Simulation summary

compound, symmetry, theory, result, measured
Na4Cd2Si3O10, "C2/c, monoclinic", r2SCAN, rms displacement along one axis at 0 K (Na) 0.066 Å; rms displacement along one axis at 0 K (Cd) 0.039 Å; rms displacement along one axis at 0 K (Si) 0.043 Å; rms displacement along one axis at 0 K (O) 0.060 Å, -
β-Li3PO4, "Pmn2_1, orthorhombic", r2SCAN, volume 9.6 Å³ per atom, volume 9.72 Å³/atom (diffraction)